Simulation summary

crystal  symmetry  system  lab value  functional  remark  result
α-Tb  -  -  volume 31.97 Å³/atom (diffraction)  PBE0  -  mean atomic volume 33.6 A^3/atom
Ba2Au2Sn  C2/c  -  -  r2SCAN  -  EFG V$_{zz}$ (Au) 43.6 ×10²¹ V/m²; EFG asymmetry parameter η at the Au site 0.46
trigonal RbLiOsCl$_{6}$  P312, trigonal  -  -  r2SCAN+rVV10  -  unsigned quadrupole coupling constant (QCC) of Li 0.017 MHz; EFG V$_{zz}$ (Os) -40.4 ×10²¹ V/m²; EFG asymmetry parameter η at the Os site 0.00; unsigned quadrupole coupling constant (QCC) of Os 839 MHz; position of the highest-frequency peak in the osmium NQR spectrum 420 MHz
tetragonal GaCrIrO$_{6}$  P4$_{2}$nm, tetragonal  -  -  r2SCAN  -  antiferromagnetic-to-paramagnetic transition temperature 216 K; mean-field critical temperature 284 K; Weiss constant θ -259 K; magnon bandwidth W 150 meV; maximum magnon velocity 33 km s⁻¹
monoclinic La$_{5}$Pt$_{5}$Au$_{2}$  C2/m, monoclinic  -  -  r2SCAN  -  EFG V$_{zz}$ (Au) 34.5 ×10²¹ V/m²; EFG asymmetry parameter η at the Au site 0.49; unsigned quadrupole coupling constant (QCC) of Au 456 MHz; position of the highest-frequency peak in the gold NQR spectrum 237 MHz
Sr4Bi2O  P21/m  -  -  r2SCAN+SOC  The undoped crystal's own electrons and holes change the coefficient by 10 μV/K or more up to 10¹⁹ per cm³ at 600 K and up to 10²⁰ at 900 K, and the second set's often at heavier doping and lower temperature too. Those values, of which some even have their sign reversed, hang on the gap, and on giving electrons and holes the same relaxation time. r2SCAN usually makes a gap too narrow. HSE06 gives these bands a gap of 0.14 eV  Seebeck coefficient S of the undoped material at 600 K along the principal axis of lowest conductivity 8 μV K⁻¹
monoclinic SrCu$_{2}$GeS$_{4}$  C2, monoclinic  -  -  r2SCAN  -  rms atomic displacement of strontium per Cartesian direction at 0 K 0.048 Å; rms atomic displacement of copper per Cartesian direction at 0 K 0.059 Å; rms atomic displacement of germanium per Cartesian direction at 0 K 0.042 Å; rms atomic displacement of sulfur per Cartesian direction at 0 K 0.054 Å
monoclinic RbAuScTe$_{3}$  P2$_{1}$/m, monoclinic  -  -  r2SCAN+rVV10  -  unsigned quadrupole coupling constant (QCC) of Au 162 MHz; position of the highest-frequency peak in the gold NQR spectrum 81.1 MHz
monoclinic CuNb$_{2}$Se$_{4}$S$_{2}$  C2/m, monoclinic  -  -  r2SCAN+rVV10  -  unsigned quadrupole coupling constant (QCC) of Nb 41.1 MHz; position of the highest-frequency peak in the niobium NQR spectrum 6.69 MHz; EFG V$_{zz}$ (S) 5.76 ×10²¹ V/m²; EFG asymmetry parameter η at the S site 0.18; unsigned quadrupole coupling constant (QCC) of S 9.66 MHz; position of the highest-frequency peak in the sulfur NQR spectrum 4.86 MHz
Zn$_{x}$Ni$_{1-x}$O (x = 0.75)  P6$_{3}$mc, hexagonal  configurationally random alloy  -  r2SCAN  -  net spin moment m$_{s}$ 0.00 Bohr magnetons per atom
MnTeSe4  C2/m  -  -  r2SCAN+SOC  -  magnetocrystalline anisotropy coefficient 0.65 MJ/m³; magnetocrystalline anisotropy energy 0.59 meV per magnetic atom; μ₀H_a 6.7 T; κ (magnetic hardness) 3.72; upper limit of the energy product 12 kJ/m³
La3AlO  Cmcm  -  -  r2SCAN+rVV10  -  ρ × λ (worst axis) 88.5 ×10⁻¹⁶ Ω m²
monoclinic Ag$_{2}$IrO$_{5}$  C2/c, monoclinic  recoil-free γ-ray resonance absorption by iridium-193  -  r2SCAN  -  ΔE$_{Q}$(Ir) 2.52 mm/s; EFG V$_{zz}$ (Ir) 15.7 ×10²¹ V/m²; EFG asymmetry parameter η at the Ir site 0.49
trigonal MgZn$_{4}$Se$_{5}$  P3m1, trigonal  valence-band holes  -  r2SCAN+SOC  -  maximum power factor divided by relaxation time at 600 K with a Seebeck coefficient magnitude of at least 100 μV/K 9.8 ×10¹⁰ W/(m K² s)
amorphous HfSiO4  -  Cr on Hf's site, mean over sites  -  HSE06  this method failed its lab check; a learned potential made the glass  defect U_eff, charge state 0 1.29 eV; defect U_eff, charge state -1 2.21 eV
CrPS4  C2/m  -  -  r2SCAN+SOC  -  Cr orbital moment for magnetization along the b axis -0.015 μB; orbital magnetic moment of chromium with spins along [0.79 0 1] -0.015 μB